1. TaWS2Se2 (space group P3m1), -2.4% biaxial strain in the (0001) plane: DFT (r2SCAN) average DOS within approximately ±0.4 eV of the Fermi level 0.343 states/eV per atom
2. ordered K0.5Na1.5Se (space group C2/m): DFT (PBE) formation energy from the elements -1.0 eV/atom
3. ordered Sn0.1Ge0.1Si0.8C (space group C222): GLLB-SC (remark: doubtful) hole effective mass (harmonic mean over directions) 0.525 m_0
4. alpha-quartz SiO2(0001) slab (space group P3221), 7.3 Å slab: hybrid DFT (HSE06) E_vac − E_VBM 9.7 eV; vs measured: SiO2 (amorphous): ionisation energy = 9.4 eV
5. Ruddlesden–Popper Cs2CdCl4(100) slab (space group I4/mmm), 5.4 Å slab: DFT (PBE) nearest-neighbor distance averaged over all atoms 2.830 angstrom, slab thickness d between the centres of the outermost atoms 4.180 angstrom, minimum nearest-neighbour distance 2.548 angstrom
6. CuPt-ordered In0.5Al0.5P (space group R3m): HSE03 calculated maximum gap around the Fermi energy 1.872 eV, calculated gap between the highest occupied and lowest unoccupied levels 1.872 eV; vs measured: In0.5Al0.5P (alloy, F-43m): smallest direct gap = 2.69 eV (film, 5 K)
7. Ag2Cu2Al(11-20) slab (space group R3m), 8.4 Å slab: DFT (r2SCAN) (remark: doubtful) average DOS within approximately ±0.2 eV of the Fermi level 0.337 states/eV per atom
8. MgBeZn2S4 (space group R3m), neutral Zn vacancy (site 1 of 2), 32-atom cell, from the pure elements: DFT (PBEsol) ΔE_f 4.1 eV
9. Ta2VC3 (space group C2/c), (010) surface, 4.6 Å film: DFT (PBEsol) average DOS within approximately ±0.2 eV of the Fermi level 0.551 states/eV per atom
10. Al6AsNSb4 (space group P3m1): PET-OMAD-S (machine-learned potential) (remark: doubtful: the cell and its end members may not have kept one structure) Al3AsSb2–Al3NSb2 mixing energy (P3m1 endmembers as reference) 26.38 meV atom⁻¹
11. 3R-WS2: DFT (LDA) formation energy from the elements -1.0 eV/atom; vs measured: WS2 (P63/mmc): formation enthalpy = -62 kcal/mol (298 K)
12. Hg2AsI(11-20) slab (space group R3m), 8.9 Å slab: PET-OMAD-S (machine-learned potential) γ_surf 0.1 J m⁻²